compound & space group & system & observed & theory & result \\
\hline
Sr2FeAl3O8 & P21 & - & - & r2SCAN+U & density ρ 3.71 g/cm3; ΔE vs. competing phases 22 meV atom⁻¹ \\
(1 0 1) CrNi₂Se₄ surface & C2/m & slab: large & - & r2SCAN meta-GGA & fluorine adsorption energy calculated with the r²SCAN functional 0.658 eV \\
Cu2MgSnSe4 & Pmn21 & - & - & r2SCAN meta-GGA & calculated smallest direct band-gap energy Eg,dir 0.29 eV \\
Rh₅V₂Ge & P4/mmm & - & - & r2SCAN meta-GGA & average volume per atom 13.6 Å3/atom \\
GaCu₃S₄ & Pmn2₁ & - & - & r2SCAN meta-GGA & bulk modulus 87 GPa \\
CrSr₂O₄ & Immm & - & CrSr2O4 (I4/mmm): band gap = 0.3 eV (film, in-plane optical conductivity) & r2SCAN+U & calculated smallest direct band-gap energy Eg,dir 0.71 eV \\
Mo₃W₂Ta₄ & P3̄m1 & - & - & r2SCAN meta-GGA & density ρ 15.33 g/cm3; ΔE vs. competing phases 19 meV atom⁻¹; cohesive energy 7.34 eV per atom; DOS at the Fermi level 0.53 per eV per atom \\
Al₂Se₂S & Cc & - & - & a learned potential, harmonic, on a structure that the potential relaxed and DFT didn't & lowest Γ-point optical phonon frequency from a machine-learned potential (negative if imaginary) 75 cm^-1; highest Γ-point phonon frequency without LO-TO splitting (machine-learning potential) 501 cm^-1; lowest vibrational wavenumber among modes that double the unit cell (machine-learned force field, negative when imaginary) 50 cm^-1; MLIP minimum phonon frequency ω_min (negative if imaginary, otherwise 0) 0 cm^-1; phonon ω_max (MLIP) 547 cm^-1; ⟨ωph⟩ (ML potential) 239 cm^-1 \\
Ni2Zn3Ge & Fd-3m & - & - & revTPSS & average volume per atom 12.8 Å3/atom \\
(2 1 1) ZnVNb₄Sb₂ surface & I4/mcm & - & - & r2SCAN meta-GGA & vacuum work function 3.73 eV \\
(1 1 4) Ni₂HfB₂ surface & I4/mmm & treated as non-magnetic & - & r2SCAN meta-GGA & E_surf 2.80 J/m2 \\
CdGa4As4S & R3m & (11-20) surface & - & r2SCAN meta-GGA & E_surf 0.65 J/m2 \\
RuZr₅Sb₃ & P6₃/mcm & - & - & r2SCAN meta-GGA & average volume per atom 21.4 Å3/atom \\
rhombohedral CuLaO₃ & - & - & - & r2SCAN meta-GGA & density ρ 7.24 g/cm3; cohesive energy 5.54 eV per atom \\
LaSbO₄ & P2₁/c & - & - & r2SCAN+rVV10 & enthalpy of formation -2.63 eV per atom \\
AgCuZnSnTe4 & I-4 & - & - & r2SCAN+rVV10 & density ρ 6.02 g/cm3; cohesive energy 3.05 eV per atom \\